Computed values

[optPBE-vdW] MoKCs2BrCl5 [I4mm, tetragonal]: formation energy = -1.79 eV per atom
[N12] WOBr2I2 [C2/m], Se substituting for Br, 1 in 10: density of states within about 0.4 eV of the Fermi level = 0.346 states/eV per atom
[rVV10] Sb4STe5 [C2/m]: lowest optical phonon at the zone centre (negative if imaginary) = 14.76 cm⁻¹
[DFT (LDA)] beta-tellurium monoiodide [C2/m, monoclinic], isolated sheet, 1 layer: cleavage energy = 0.29 J/m²
[r²SCAN+D3(BJ)] TiLaNaO4 [P4/nmm, tetragonal], point defect S_O (5-fold site), 12.5% S: theoretical widest gap near the Fermi level = 1.601 eV, theoretical gap between filled and empty levels = 1.601 eV
[HSE03] β-NaFeO2-type magnesium silicon nitride, point defect Sb_Mg, 1 in 8: theoretical widest gap near the Fermi level = 1.182 eV, theoretical gap between filled and empty levels = 0.975 eV, net spin moment of the cell = 1 μB, largest spin moment on one atom = 0.208 μB; vs experiment: undoped MgSiN2 (Pna21): band gap 5.6 eV (X-ray emission and absorption)
[hybrid DFT (HSE06)] TlNa2PS4(100) surface [I-42m, tetragonal], 7.0 Å film: theoretical band gap = 3.33 eV
[HISS] FeB-type titanium monoboride, point defect Pb_Ti, 25% Pb: density of states within about 0.4 eV of the Fermi level = 0.201 states/eV per atom
[SevenNet-0 (machine-learned potential)] Sc5Bi [Cmmm], (100) surface, 6.7 Å film: surface energy = 0.86 J/m²
[rVV10] Ge2BiGaTe5 [R3m, rhombohedral], neutral point defect V_Bi, 36-atom cell (remark: doubtful): density of states within about 0.4 eV of the Fermi level = 0.531 states/eV per atom
[DFT (PBEsol)] MoGe5N8 [Pmna, orthorhombic], far pair (remark: doubtful): interaction energy of the pair (negative for attraction) = -0.286 eV
[BEEF-vdW] CuTi10Sb5 [C2, monoclinic], point defect Zr_Ti (6-fold site), 1 in 20: density of states within about 0.4 eV of the Fermi level = 0.989 states/eV per atom
[HSE12] K2OsBr6 (potassium hexabromoosmate) [C2/m, monoclinic], (001) face, 11.9 Å film: ionization energy = 6.36 eV
[hybrid DFT (HSE06)] BiSrBaF2 [I4mm, tetragonal]: theoretical band gap = 0.00 eV
[vdW-DF-C09] Al4BaSe7 [Pc, monoclinic], neutral point defect V_Se (site 4 of 7), 24-atom cell, from the pure elements (remark: doubtful: it includes the strain energy of another functional's geometry): formation energy = 2.91 eV
[PBEsol+DMFT] Ni7As2Te [I4/mmm, tetragonal]: largest lasting moment of a d shell in the paramagnet = 0.084 μB, largest instantaneous moment of a d shell = 0.995 μB
[DFT (PBEsol)] ordered Hf0.5Zr0.5N(010) surface [C2/m, monoclinic], 6.3 Å film: surface energy = 2.79 J/m²
[DFT (r2SCAN)] Cu5Rh(110) surface [P4/mmm, tetragonal], 5.5 Å film: work function = 4.70 eV
[WC] Cs2GeF2Cl4 [I4/mmm], Al substituting for Ge, 1 in 4 (remark: doubtful): net spin moment of the cell = 0.000 μB, largest spin moment on one atom = 0.000 μB
[DFT (r2SCAN)] W5Ti3 [C2/m, monoclinic], neutral point defect C_i, 24-atom cell, Ti-rich: formation energy = -1.04 eV
[DFT (PBEsol)] Au4AgSn, (010) film, about 13 Å thick (on the ordered crystal's own axes), with Co for the outermost Au: density of states within about 0.2 eV of the Fermi level = 0.919 states/eV per atom, spin polarisation near the Fermi level = -63.13 %, largest spin moment on one atom = 1.468 μB
[r²SCAN+rVV10] LaBaF5 [C2/c, monoclinic], neutral point defect La_Ba, 28-atom cell, from the pure elements (remark: doubtful: it includes the strain energy of another functional's geometry): formation energy = 1.82 eV
[PET-OMat-S (machine-learned potential)] ordered Ta0.25Nb0.75As0.5P0.5 [Cm, monoclinic] (remark: without LO-TO splitting): highest zone-center phonon = 387 cm⁻¹
[r²SCAN+D4] Hg2PCl2 [C2/m], Ag substituting for Hg (next to 1 Cl and 1 P), 1 in 12: theoretical widest gap near the Fermi level = 1.254 eV, theoretical gap between filled and empty levels = 0.220 eV
[DFT (r2SCAN)] AgInTe2 [I-42d], Al substituting for In, 25% Al: theoretical widest gap near the Fermi level = 0.782 eV, theoretical gap between filled and empty levels = 0.782 eV; vs experiment: undoped AgInTe2 (I-42d): band gap 0.95 eV (photoconductivity)
[DFT (PBEsol)] BiK3O4(110) surface [P-1, triclinic], 7.6 Å film: ionization energy = 4.33 eV
[DFT (PBEsol)] PtRh2(001) surface [I4/mmm, tetragonal], 11.5 Å film: surface energy = 3.02 J/m²
[PBEsol+DMFT] alpha-lithium oxide, point defect Ni_Li, 1 in 32: largest lasting moment of a d shell in the paramagnet = 0.964 μB, largest instantaneous moment of a d shell = 1.014 μB
[DFT (PBEsol)] CuBSe2 [C2/m], P substituting for Se (3-fold site), 1 in 16: density of states within about 0.4 eV of the Fermi level = 0.271 states/eV per atom
[HISS] RbScTe2 [R-3m], (11-20) surface, 10.6 Å film: theoretical smallest direct gap = 2.107 eV
[TM] ordered PtSe0.25S1.75 [Pm, monoclinic] (remark: doubtful: it includes the strain energy of another functional's geometry): formation energy = -0.39 eV per atom
[hybrid DFT (HSE06)] Cs4KAu5 [P4/mmm], (110) surface, 5.9 Å film: ionization energy = 3.29 eV